With r2SCAN+rVV10, we obtain for MgSnSe$_{2}$ [R$\bar{3}$m, #166] a formation energy of -0.9 eV per atom.
Calculations on YbCdPb [P$\bar{6}$2m, #189] with r²SCAN yield a net spin moment of 0.0 μB per atom.
Calculations on laitakarite (Bi4Se3) [R-3m] with r2SCAN+rVV10 yield a formation energy of -0.3 eV per atom.
Calculations on Mg(SCN)$_{2}$ [P2$_{1}$/c, #14] with r²SCAN yield an ε$_{inf}$ of 3.06, a lowest optical phonon frequency at Γ of 68 cm-1 and a maximum zone-center phonon frequency with LO-TO splitting of 2227 cm-1.
Calculations on β-BeO with r²SCAN yield an ε$_{inf}$ of 2.88, a min. optical phonon freq. of 189 cm-1, a maximum zone-center phonon frequency with LO-TO splitting of 1171 cm-1 and a reciprocal effective permittivity for polarons (1/ε∞ − 1/ε0) of 0.200. In experiments on BeO (P63mc), the electronic permittivity is 3 (optical dielectric constant).
With vdW-DF3-opt2, we obtain for Tl$_{5}$O$_{2}$ [R3m, #160] a mass density of 10.44 g/cm3, an energy above the lowest-energy combination of other phases of 25 meV per atom and a D(E$_{F}$) of 0.20 per eV per atom.
With r2SCAN+rVV10, we obtain for sodium tin tribromide [Cm] a formation energy of -1.2 eV per atom.
Calculations on ZrAl$_{4}$C$_{4}$ [P$\bar{3}$m1, #164] with r2SCAN+rVV10 yield a formation energy of -0.4 eV per atom.
Calculations on Pt$_{4}$Ag$_{4}$Cd [I4/mmm, #139] with anisotropic Eliashberg theory in PBEsol yield a superconducting transition temperature from anisotropic Eliashberg theory of 0.0 K.
Calculations on GeAs$_{2}$Te$_{4}$ [R$\bar{3}$m, #166] with r2SCAN+rVV10 with independent particles and r2SCAN+rVV10's gap yield an IPA optical dielectric constant of 71.17 and a variation of the optical absorption onset with polarisation of 0.00 eV.
With r2SCAN+rVV10, we obtain for PdPtCl$_{6}$ [P$\bar{1}$, #2] an electron effective mass of 1.78 m_e.
With GGA-PBE, we obtain for NbSbHTe [R3m, #160] a mass density of 6.67 g/cm3, an energy above the lowest-energy combination of other phases of 31 meV per atom, a cohesive energy of 3.83 eV per atom and a D(E$_{F}$) of 0.86 per eV per atom.
Calculations on CsAu [Pnma, #62] with r2SCAN+rVV10 yield a formation energy of -0.3 eV per atom.
Calculations on Ba$_{2}$AlGeF$_{2}$ [P6$_{3}$/mmc, #194] with r2SCAN+rVV10 yield a net spin moment of 0.0 μB per atom.
With HSE, we obtain for Si(OH)$_{2}$F$_{2}$ [Pbca, #61] a computed energy gap of 8.4 eV.
With r2SCAN+rVV10, we obtain for LiGe$_{2}$N$_{3}$ [Cmc2$_{1}$, #36] a computed Kane energy E$_{P}$ of the lowest direct interband transition of 0.01 eV.
With r²SCAN, we obtain for MgCu2-type SrAl$_{2}$ [Fd$\bar{3}$m, #227] a mass density of 3.34 g/cm3, an energy above the lowest-energy combination of other phases of 16 meV per atom, a cohesive energy of 3.28 eV per atom and a D(E$_{F}$) of 0.44 per eV per atom. In experiments on SrAl2 (orthorhombic, Imma), the density is 3.12 g/cm³.
Calculations on Ra2IrH4 [P42/mnm] with r²SCAN yield a volume per atom of 20 Å³ per atom.
Calculations on LiNi$_{2}$Be [Fm$\bar{3}$m, #225] with GGA-PBEsol yield a room-temperature resistivity of 5 μΩ-cm.
With r²SCAN, we obtain for La$_{3}$SnN [Pm$\bar{3}$m, #221] a room-temperature resistivity of 44 μΩ-cm.
With HSE, we obtain for perovskite LaWN$_{3}$ a computed energy gap of 2.0 eV. Experiment gives it a band gap of 1.2 eV (powder).
Calculations on ScCuCdP$_{2}$ [P3m1, #156] with r2SCAN+rVV10 yield a volume per atom of 18 Å³ per atom.
Calculations on Mg$_{3}$ZnO$_{4}$ [I4/mmm, #139] with an optimally tuned hybrid with spin-orbit coupling yield a computed energy gap of 5.8 eV.
Calculations on SrRh$_{2}$P$_{2}$ [I4/mmm, #139] (compare: structure) with BEEF-vdW against the same structure yield a BEEF-vdW excess energy over the more stable structure reported for the trial of 41 meV per atom.
With r2SCAN, for the best-conducting or the mean polarisation, we obtain for ScIr3B2 [P6/mmm] (remark: above a zero of ε1 at 0.73 eV that is too damped to count) a ħω_p of the lowest plasmon (most conductive polarisation or polarisation average) of 11.00 eV.
Calculations on Ag$_{2}$ZrBr$_{6}$ [R$\bar{3}$, #148] with r2SCAN+D4 yield an electron effective mass of 1.66 m_e.
Calculations on LiPS$_{2}$ [Cc, #9] with r²SCAN yield an energy above the lowest-energy combination of other phases of 98 meV per atom.
With r2SCAN, of the electrons alone, at long wavelengths, we obtain for K$_{2}$Mg(CO$_{3}$)$_{2}$ [R$\bar{3}$m, #166] a refr. index of 1.573 and a birefringence Δn of 0.152.
With r²SCAN, we obtain for Ra$_{2}$BaI$_{3}$F$_{3}$ [Cmme, #67] (remark: without LO-TO splitting) a highest-frequency Γ mode without LO–TO splitting of 248 cm-1.
Calculations on Li$_{2}$Nb$_{3}$Si$_{4}$ [Amm2, #38] with r²SCAN yield a volume per atom of 14 Å³ per atom.
With r²SCAN, we obtain for LiAcBi2Te [P4/nmm] (wavelength: 633, thickness: 10) a minimum plasma frequency over polarization directions of 1.46 eV, a power reflection coefficient at 633 nm of 54 %, a LSPR quality factor −ε′/ε″ (λ = 633 nm) of 0.32, a lightness index L* of 78, an a* of -7 and a b* (yellowness/blueness) of 22.
With PBEsol, for the best-conducting or the mean polarisation, we obtain for Ir$_{2}$GaGe [Fm$\bar{3}$m, #225] (wavelength: 800, thickness: 10) a ħω_p of the lowest plasmon (most conductive polarisation or polarisation average) of 20.09 eV.